DFT results

L12 Pd3Sn, +1% biaxial strain in the (110) plane by DFT (PBEsol) => volume 15.9 Å³ per atom [measured: unstrained Pd3Sn (Pm-3m): volume = 15.71 Å³/atom (diffraction)]
Ta4W [R-3m, rhombohedral], -3% uniaxial strain along [11-20] by EAM (force field) => lowest optical phonon at the zone centre (negative if imaginary) 111.4 cm⁻¹
TlGaPAs [R3m], on the lattice of InGaPAs by DFT (PBEsol) => lowest optical phonon at the zone centre (negative if imaginary) 26.39 cm⁻¹
Zn2SiGeN4 [Pc, monoclinic] by DFT (PBEsol) => mean electronic relative permittivity 5.557, long-wavelength refractive index (mean over directions) 2.357
GeO2 [I41/amd, tetragonal] by DFT (r2SCAN) => lowest optical phonon at the zone centre (negative if imaginary) 180.9 cm⁻¹
IrPt4 [I4/m, tetragonal] by vdW-DF-cx => density of states within about 0.2 eV of the Fermi level 1.563 states/eV per atom
CuSn2GaO4 [C2/m, monoclinic], +3% uniaxial strain along [001] by HSE12s => volume 14.5 Å³ per atom
BaSrAl4O8 [P-31m, trigonal] by MACE-MPA-0 (machine-learned potential) => shear modulus (Hill average) 47.60 GPa, Young's modulus (Hill average) 122.1 GPa, elastic constant C11 178.9 GPa, elastic constant C12 81.96 GPa, elastic constant C13 45.97 GPa, elastic constant C33 149.4 GPa
HfSi2 [P6222, hexagonal] by hybrid DFT (HSE06) (remark: without LO-TO splitting) => top optical phonon 354 cm⁻¹
HgPbS2 [P-4m2, tetragonal], at 2 GPa by GLLB-SC => calculated band gap 1.25 eV
HgZn3SeTe3 [Pmm2] by SevenNet-l3i5 (machine-learned potential) => volume 29.6 Å³ per atom
ordered InP0.75Sb0.25 [R3m, rhombohedral], on the lattice of In4As3Sb by GFN1-xTB (tight binding) (remark: without LO-TO splitting) => top optical phonon 312 cm⁻¹
Pd2Cl5F3 [Cm, monoclinic] by DFT (PBEsol) => volume 18.7 Å³ per atom
MgBe2ZnS4 [P-42m] by DD-RSH-CAM => calculated band gap 4.90 eV
BaP4 [P21/c] by DFT (PBEsol) (remark: without LO-TO splitting) => top optical phonon 464 cm⁻¹
Ca2Mg2Au4AlGa [C222, orthorhombic], -3% biaxial strain in the (010) plane by DFT (r2SCAN) => lowest optical phonon at the zone centre (negative if imaginary) 37.45 cm⁻¹
In4GaAs5 [R3m] by PET-MAD-S 1.6 (machine-learned potential) => energy of formation -0.38 eV per atom
YAgSe2 [C2/m] by hybrid DFT (HSE06) => calculated band gap 2.64 eV
ordered Si0.5Ge0.5 [R-3m, rhombohedral] by DFT (PBEsol) => volume 21.3 Å³ per atom
Sn2Sb2Se5 [Cm, monoclinic] by DFT (PBEsol) => bulk modulus 40 GPa
ordered ScSe0.5S0.5 [R3m, rhombohedral] by hybrid DFT (HSE06) => calculated band gap 0.00 eV
Ga3N2As [P3m1, trigonal], +1% biaxial strain in the (10-10) plane by mBEEF => density of states within about 0.4 eV of the Fermi level 0.086 states/eV per atom
Ta3Mo3Sb2 [R32] by PET-OMat-S (machine-learned potential) => bulk modulus 192 GPa
BAl2P2As [I-4m2, tetragonal] by DFT (LDA) => calculated smallest direct gap 0.760 eV